We ran DFT (PBEsol) on Mo1 Ta2 W4 [R-3m] and found that its cell volume per atom is 16.1 Å³/atom. We ran PET-MAD-S 1.6+D3(BJ) (machine-learned potential) on Cd1 Mg2 S5 Zn2 [I-4m2] ((001)-plane biaxial strain: +1.5%) and found that its cell volume per atom is 21.7 Å³/atom. When F4 La2 Sr1 Te2 [I4/mmm] is calculated with HISS, the cell volume per atom is 21.1 Å³/atom. When LaGa6 [P4/mmm] is calculated with r2SCAN meta-GGA, the cell volume per atom is 20.3 Å³/atom. When La1 Ni2 Sn1 [R-3m] is calculated with HSE06 hybrid DFT, the cell volume per atom is 20.1 Å³/atom. We ran DFT (PBEsol) on Al1 Cd1 Lu1 Se3 Te1 [P1] and found that its cell volume per atom is 29.2 Å³/atom. We ran LDA+U on BeZn2Te3 [P3m1] (at 1 GPa) and found that its cell volume per atom is 24.8 Å³/atom. We ran HISS on B2 CoGa [Pm-3m] and found that its cell volume per atom is 11.2 Å³/atom. As measured, it has a volume of 11.92 Å³/atom (diffraction). We ran DFT (PBEsol) on Hg2 Pb1 S4 Zn1 [I-42m] and found that its cell volume per atom is 25.4 Å³/atom. We ran r²SCAN+SOC on TiAg2Ga [P63/mmc] and found that its cell volume per atom is 17.2 Å³/atom. When MoCo2NiAl2 [I4mm] is calculated with SevenNet-l3i5 (machine-learned potential), the cell volume per atom is 12.4 Å³/atom. We ran GFN1-xTB (tight binding) on Mo1 S3 Se1 Ti1 [P3m1] (remark: doubtful: it relaxed to a cell whose proportions differ from the given one's by over 8%) and found that its cell volume per atom is 18.1 Å³/atom. When C3 Ca3 Se1 [Cmmm] (ε_[010] = +1%, uniaxial) is calculated with PBEsol+D4, the cell volume per atom is 20.4 Å³/atom. We ran DFT (PBEsol) on ramsdellite titania (under 10 GPa) and found that its cell volume per atom is 10.1 Å³/atom. Experimentally, TiO2 (Pnma) at ambient pressure has a volume of 11.43 Å³/atom (diffraction). We ran HSE06 hybrid DFT on Mn1 Ni4 Pt1 [Cmmm] (ε_[100] = -0.75%, uniaxial) and found that its cell volume per atom is 12.6 Å³/atom. When Ge1 Si1 [Fmmm] is calculated with DFT (PBEsol), the cell volume per atom is 22.5 Å³/atom. When In1 O3 Sb1 [R3m] (under 4.5 GPa) is calculated with SevenNet-0 (machine-learned potential), the cell volume per atom is 15.4 Å³/atom. When Au2 B1 La1 Zn2 [P4/mmm] is calculated with HSE06 hybrid DFT, the cell volume per atom is 18.3 Å³/atom. We ran r2SCAN meta-GGA on Cd4 Mg1 Se1 Te4 [R3m] and found that its cell volume per atom is 33.6 Å³/atom. When KYTe2 [R3m] is calculated with BLYP, the cell volume per atom is 38.5 Å³/atom. We ran HISS on Al1 As2 Bi2 In3 [P3m1] and found that its cell volume per atom is 31.0 Å³/atom. When Mg4 O5 Zn1 [I4/mmm] is calculated with r2SCAN meta-GGA, the cell volume per atom is 9.3 Å³/atom. When F2 La1 O2 Y1 [P4mm] is calculated with DFT-LDA, the cell volume per atom is 14.1 Å³/atom. We ran PET-MAD-S 1.6 (machine-learned potential) on MoN2 [P-6m2] (at 8 GPa) and found that its cell volume per atom is 9.1 Å³/atom. When As2 Br1 I1 Zn4 [I-4] is calculated with DFT-LDA, the cell volume per atom is 24.8 Å³/atom. When CoAuSn [I4/mmm] is calculated with AM05, the cell volume per atom is 16.7 Å³/atom. When Br6 Pb2 V1 [C2/m] is calculated with r²SCAN+rVV10, the cell volume per atom is 29.3 Å³/atom. When rhombohedral cadmium metastannate is calculated with r2SCAN meta-GGA, the cell volume per atom is 13.0 Å³/atom. When Co1 In1 Mn2 [F-43m] ((111)-plane biaxial strain: -1%) is calculated with DFT (PBEsol) (remark: not the ground state), the cell volume per atom is 13.7 Å³/atom. When Al1 Ga2 P3 [I-4m2] (under 3 GPa) is calculated with DFT (PBEsol), the cell volume per atom is 19.6 Å³/atom. When Cs2PdBr3Cl [Amm2] is calculated with r2SCAN meta-GGA, the cell volume per atom is 41.4 Å³/atom. When In4 P3 Sb1 [Amm2] ((100)-plane biaxial strain: -0.75%) is calculated with GFN1-xTB (tight binding), the cell volume per atom is 28.0 Å³/atom.